We ran PBE on α-silicon nitride (uniaxial strain ε = +1.6% along [11-20]) and found that its mean electron effective mass is 0.72 electron masses. As measured, Si3N4 (amorphous) has an electron mass of 0.5 m_e (film, approximate value).

We ran BLYP on Y$_3$In$_2$GaN$_6$ in P4mm and found that its mean electron effective mass is 0.10 electron masses.

We ran PBEsol on NaAg$_4$Sn$_2$ in R-3m and found that its density is 7.659 g/cm³, its mean distance to the nearest neighbour is 2.852 Å, its lattice constant a is 4.624 Å, its lattice constant c is 24.30 Å and its mean distance from the Sn site to its 10 nearest neighbours is 3.028 Å.

We ran PBEsol on HfZrTi2N4 in Cm (+3% uniaxial strain along [010]) and found that its volume is 10.7 Å³ per atom.

When TiMoN$_2$ in P-3m1 is calculated with LAK (remark: doubtful), the density of states within about 0.2 eV of the Fermi level is 0.338 states/eV per atom and the mean Fermi velocity is 3.468 10⁵ m/s.

We ran LDA on MgSiP$_2$ (magnesium silicon phosphide) in Pna2$_1$ and found that its volume is 20.6 Å³ per atom. Measurements on MgSiP2 (I-42d) find a volume of 20.65 Å³/atom (diffraction).

We ran LDA on CuAu-I ordered GaInAs$_2$ (under an applied pressure of 1.5 GPa) and found that its lowest optical phonon at the zone centre (negative if imaginary) is 52.24 cm⁻¹.

We ran LDA on CuAlBr$_4$ (copper(I) tetrabromoaluminate) in Cmmm (remark: doubtful) and found that its hole mass (harmonic mean over directions) is 1.083 m_e.

We ran LAK on HfW$_2$N$_3$ in P-3m1 and found that its theoretical band gap is 0.00 eV.

We ran LAK on 2H-tungsten disulfide in P6$_3$/mmc (under an applied pressure of 1 GPa) and found that its theoretical band gap is 1.09 eV. In the lab, WS2 (2H, P63/mmc) at ambient pressure shows a band gap of 1.35 eV (bulk).

When MnNi$_3$Al$_2$ in P4/mmm ([100] axis strained by -2.25%, remaining dimensions unchanged) is calculated with LDA, the net magnetic moment is 0.68 μB per atom.

We ran PBEsol on KInP$_2$S$_7$ in C2 (biaxially strained by -0.75% in the (001) plane) and found that its lattice constant a is 8.694 Å, its lattice constant b is 9.902 Å, its lattice constant c is 6.356 Å, its density is 2.710 g/cm³, its mean distance to the nearest neighbour is 2.202 Å and its shortest distance from K to its first shell of neighbours is 3.324 Å. Experimentally, KInP2S7 (C2) has a = 8.751, b = 9.969, c = 6.315 Å (X-ray diffraction on a twinned crystal, on the paper's own axes). Experimentally, unstrained KInP2S7 (phase not stated) has a density of 2.686 g/cm³ (single crystal, calculated from X-ray cell).

When MgSiN$_2$ (magnesium silicon nitride) in P3m1 is calculated with PBEsol (remark: without LO-TO splitting), the highest zone-center phonon frequency is 1039 cm⁻¹. When MgSiN2 (wurtzite-derived orthorhombic, Pna21) is measured, the highest zone-centre phonon is 1026 cm⁻¹ (powder, Raman).

We ran PBEsol on Cs$_4$Au$_6$S$_5$ in P31m (uniaxial strain ε = +1.5% along [0001]) and found that its energy relative to the unstrained cell is 0.166 meV/atom and its uniaxial stress, positive in tension is 0.110 GPa.

We ran r2SCAN on an ultrathin sheet of WMoS$_4$ (uniaxial strain of -1.5% in the sheet plane, transverse to the shortest primitive vector) and found that its ionization potential is 6.04 eV.

When FeCo$_3$ in P4/mmm ((001) biaxial strain, ε$_∥$ = +2%, ε$_⊥$ = 0) is calculated with rev-vdW-DF2, the net magnetic moment is 1.83 μB per atom.